Computed values

| Formula | Space group | System | Theory | Remark | Theoretical band gap [eV] | expt. |
|---|---|---|---|---|---|---|
| intermetallic Ba2MgCu2 | R-3m, No. 166 | - | r²SCAN+rVV10 | - | 0.0 | - |
| TbWO4Br | P-1, No. 2 | - | hybrid DFT (HSE06) | 4f levels left out | 3.7 | - |
| ZnIn2SnP4 | I-42m | - | hybrid DFT (HSE06) | - | 1.5 | - |
| CdZn4Te5 | I-4 | - | r²SCANh | - | 2.2 | - |
| strontium bismuth oxide (SrBi2O6) | P-31m, No. 162 | - | DD-r²SCANH with spin-orbit coupling | - | 3.7 | band gap = 1.93 eV (PbSb2O6 type) |
| HfSi2O6 | Ibam, No. 72 | - | DFT (r2SCAN) | - | 5.7 | - |
| PdSO4 | C2/c | - | hybrid DFT (HSE06) | - | 3.1 | - |
| HgGe2O5 | P-1, No. 2 | - | DD-RSH-CAM with spin-orbit coupling | - | 3.8 | - |
| ordered IrAs2.875P0.125 | Pm, No. 6 | - | DFT (r2SCAN) | - | 0.4 | - |
| TmIn3 | Pm-3m | - | DFT (r2SCAN) | 4f levels left out | 0.0 | band gap = 0 eV (metallic, no gap) |
| AgBiO2 | P21/m | - | hybrid DFT (HSE06) | - | 2.3 | - |
| lead indium gallium nitride (PbIn7Ga24N32) | P-43m, No. 215 | - | r²SCANh | - | 0.0 | - |
| Ga4SbP3 | Amm2 | - | hybrid DFT (HSE06) | - | 0.9 | - |
| kalsilite (KAlSiO4) | P6_3, No. 173 | - | DD-RSH-CAM | - | 9.3 | - |
| Y2WO6 | P2/c | - | hybrid DFT (HSE06) | - | 4.9 | - |
| magnesium aluminum oxide (Mg7Al22O40) | Cm, No. 8 | - | DD-RSH-CAM | - | 7.8 | - |
| silver magnesium cadmium oxide (Ag16Mg7CdO32) | I-4, No. 82 | - | hybrid DFT (HSE06) | - | 2.3 | - |
| Ag3CuTa8F48 | P-1 | - | r²SCAN+D4 | - | 0.5 | - |
| CuHg2GaS4 | Pmn21 | - | hybrid DFT (HSE06) | - | 1.1 | - |
| CdBeSe2 | Pna21 | - | DD-r²SCANH with spin-orbit coupling | - | 3.2 | - |
| yttrium osmium fluoride (Y11OsF36) | P1, No. 1 | - | hybrid DFT (HSE06) | - | 3.9 | - |
| ordered RhIn0.75Ga0.25 | P4/mmm, No. 123 | - | DFT (r2SCAN) | - | 0.0 | - |
| AgCuGeSe3 | Cc, No. 9 | - | DFT (r2SCAN) | - | 0.1 | - |
| strontium zinc phosphide (Sr2ZnP2) | Cmc2_1, No. 36 | start: r²SCAN | GW (G0W0 from r²SCAN) | - | 1.8 | - |
| Zr4C3Bi | P63/mmc | - | DFT (r2SCAN) | - | 0.0 | - |
| NaBa4Al2B8O18Br3 | P4_2nm, No. 102 | - | DD-r²SCANH with spin-orbit coupling | - | 6.6 | - |
| Sc6Rh5 | Immm | - | DFT (r2SCAN) | - | 0.0 | - |
| zinc tin fluoride (ZnSnF4) | Pnna, No. 52 | - | hybrid DFT (HSE06) | - | 3.9 | - |
| BaP3 | C2/m | - | DD-RSH-CAM with spin-orbit coupling | - | 1.2 | - |
| intermetallic AcPtAl | Pnma, No. 62 | - | DFT (r2SCAN) | - | 0.0 | - |
| α-AgVO3 | C2/c | - | DFT (r2SCAN) | - | 2.0 | - |
| Sr2ScGaO5 | Ima2 | - | hybrid DFT (HSE06) | - | 4.5 | - |